DFT results

According to r²SCAN+rVV10, RhMo₂Te₄ (P-1, no. 2) has a density ρ of 7.58 g/cm3, an energy relative to competing phases of 24 meV atom⁻¹, a cohesion energy of 4.30 eV atom⁻¹ and a Fermi-level density of states of 0.14 per eV per atom. At the r2SCAN level, Ta₂NbO₈ (P1, no. 1) shows a V/N of 13.3 Å^3/atom. According to r²SCAN+U, Mg3V2O5 (C2/m) has a B_0 of 174 GPa. At the r2SCAN level, HfNb₃Fe₃RuAl₁₆ (P4mm, no. 99) shows a calculated band-gap energy of 0.00 eV. According to r2SCAN, Cr₃C₂ (Pnma, no. 62) (without spin polarization) has a B_0 of 340 GPa. When Cr3C2 (Pnma) is measured, the bulk modulus is 292 GPa (powder, synchrotron XRD in a diamond anvil cell to 44.5 GPa). According to r²SCAN+rVV10, HfGeAs2 (Pmm2) has a net magnetic moment μ of 0.00 Bohr magnetons per atom. According to r²SCAN+U, ZnMn₄O₅ (I4/m, no. 87) has a calculated smallest valence-to-conduction band separation at the same k-point of 2.02 eV. At the r²SCAN+U+rVV10 level, GaNbO₂F₄ (Pc, no. 7) (without spin polarization) shows a V/N of 12.7 Å^3/atom. At the r²SCAN+rVV10 level, LaHfSbO₅ (P4₂mc, no. 105) (without spin polarization) shows a V/N of 14.6 Å^3/atom. According to r²SCAN+U, NaMg2Cr2F14 (C2/m) (remark: the magnetic order is undecided) has a largest atom-resolved magnetic moment of 1.29 μ_B, a net magnetization of 0.13 T, an abs((N_↑ − N_↓)/(N_↑ + N_↓)) at E_F of 100 % and a min(E_non-FM) − E_FM of 0.0 meV per magnetic atom. According to r2SCAN, BaTa₃Zn₅ (P6/mmm, no. 191) has a V/N of 21.0 Å^3/atom. According to r²SCAN+rVV10, Pd3InAs3 (Pmn21) has a ΔE_f of -0.40 eV atom⁻¹.